Computed values

crystal & symmetry & system & lab value & method & result \\
\hline
TiV$_2$NbO$_8$ & Pmmm, orthorhombic & pressure: 5 GPa & - & DFT (PBEsol) & lattice parameter a 2.911 Å; lattice parameter b 6.464 Å; unit cell dimension c 6.516 Å; calculated density 5.020 g/cc; mean NN distance 1.941 Å; shortest center-to-vertex distance in the V coordination polyhedron 1.936 Å \\
MnCl$_2$ & C2/m, monoclinic & lattice fixed to that of MnBr$_2$ & - & r²SCAN+rVV10 & maximum site-projected spin moment 4.546 μB \\
TiW$_2$NbC$_4$ & Pmm2, orthorhombic & pressure: 5 GPa & - & DFT (r2SCAN) & D(E) averaged from about 0.2 eV below to about 0.2 eV above E$_F$ 0.529 states/eV per atom \\
Sc2In3GaN6 & Cm & +2.4% biaxial strain in the (001) plane & - & DFT (PBEsol) & electron effective mass 0.16 m₀ \\
MgZnGa$_4$O$_8$ & F-43m, cubic & - & MgZnGa4O8 (alloy, Fd-3m): band gap 4.75 eV (optical absorption) & HSE06@PBE & calculated direct band gap 4.746 eV \\
Y$_3$Co$_2$Ge$_2$ & Pbcm, orthorhombic & - & - & DFT (PBE) & lattice parameter a 5.575 Å; lattice parameter b 7.689 Å; unit cell dimension c 12.75 Å \\
YScGa$_2$O$_6$ & R3, rhombohedral & - & - & mBJ & calculated energy gap 5.58 eV \\
TaNbO$_5$ & C2/m, monoclinic & uniaxial strain ∥ [010]: -3.6% & - & SevenNet-l3i5+D3(BJ) (machine-learned potential) & E$_{strained}$ − E$_{unstrained}$ 17.65 meV per atom; σ (uniaxial, tension positive) -8.527 GPa \\
RbLiTa2O6 & Pmm2 & +2% uniaxial strain along [100], other dimensions held & - & DFT (PBEsol) & mean NN distance 2.030 Å; shortest center-to-vertex distance in the Li coordination polyhedron 1.983 Å; maximum distance from Li to its first-shell neighbors 2.102 Å \\
La2IrIn8 & P4/mmm & +3.6% biaxial strain in the (001) plane & - & DFT (PBEsol) & D(E) averaged from about 0.4 eV below to about 0.4 eV above E$_F$ 0.447 states/eV per atom; E$_{strained}$ − E$_{unstrained}$ 22.01 meV per atom; direction-averaged in-plane stress σ$_{ip}$ (positive for tension) 3.991 GPa \\
WPCl & - & 2D slab, under an in-plane biaxial strain of +2% & - & DFT (PBEsol) & lowest ω$_{opt}$(Γ) (< 0 if imaginary) 214.9 cm^-1 \\
HfTe$_5$ & - & 2D slab & - & LAK & vacuum work function 4.27 eV \\